Computed values

1. GaAlNAs [P3m1, #156]: DFT-PBE near-Fermi-level density of states (DOS, window half-width ≈ 0.4 eV) 0.105 states/eV per atom
2. WMoS₂Se₂ [P3m1, #156], biaxially strained by +1.5% in the (0001) plane: DFT-HSE06 calculated largest gap near EF 1.123 eV, calculated occupied-unoccupied gap 1.123 eV [experiment: WMoS2Se2 (alloy, P63/mmc): optical gap 1.74 eV (nanostructure, UV-Vis absorbance)]
3. TiTaSi₄ [P2₁/m, #11], Bi substituting for Si (site 2 of 4), 6.25% Bi substitution: DFT-PBEsol cell parameter a 7.163 angstrom, unit cell dimension b 3.620 angstrom, c 7.154 angstrom, average bond length at the dopant site (6 nearest neighbors) 2.780 angstrom, per-atom volume change ΔV/V0 4.635 %
4. GaAlO₃ [R-3, #148], N substituting for O, 16.7% N substitution: PBE0@PBE (remark: doubtful) calculated largest gap near EF 2.664 eV [experiment: GaAlO3 (alloy, R-3c): band gap 6.45 eV (film, XPS energy-loss onset)]
5. SiGeC2 [P-4m2]: DFT (LDA) (remark: doubtful: it includes the strain energy of another functional's geometry) mixing energy relative to SiC and GeC in the F-43m structure 7.057 meV atom⁻¹
6. AgAlCl₄ [C2/m, #12]: PBE+D3(BJ) (remark: without LO-TO splitting) highest-frequency Γ mode without LO–TO splitting 404 1/cm
7. CoPdNi4Si12 [Cmmm]: DFT-r2SCAN E_f -0.3 eV atom⁻¹
8. GaAlSb₂ [P-4m2, #115]: GW (G₀W₀@PBEsol) calculated band gap 0.9 eV
9. In₄SnS₈ [R3m, #160], P substituting for S (next to 2 In and 1 Sn), site fraction 1/16: PBE0 calculated occupied-unoccupied gap 0.000 eV, total magnetization of the cell 1.01 Bohr magnetons, largest single-site spin moment (m_max) 0.319 Bohr magnetons
10. Al5P2As3 [I-4m2], (100) surface, 5.9 Å film: DFT-HSE06 calculated band gap 1.0 eV
11. Ge₂SiC [P3m1, #156], (11-20) surface plane, 5.3 Å slab: DFT-PBEsol surface energy σ 0.9 J m-2
12. Ge3Si3N8 [R-3m], C substituting for N (next to 2 Ge and 2 Si), 3.12% C: HSE06@PBE calculated largest gap near EF 2.094 eV, calculated occupied-unoccupied gap 0.966 eV, total magnetization of the cell 1 Bohr magnetons, largest single-site spin moment (m_max) 0.155 Bohr magnetons